In the lab, WO2 (P21/c) shows a volume of 11.09 Å³/atom (diffraction). Within r2SCAN+U, tungsten dioxide (space group No. 14) is found to have a mean atomic volume of 12.0 A^3/atom.

Within r2SCAN, NdRu₂O₅ (space group No. 62) (nonmagnetic calculation) is found to have a mean atomic volume of 11.4 A^3/atom.

Within r2SCAN, Co₆InN₃ (space group No. 115) is found to have a mean atomic volume of 11.5 A^3/atom.

Cr₃Ni₃C (space group No. 227) was studied in r2SCAN, where its mean atomic volume equals 10.9 A^3/atom.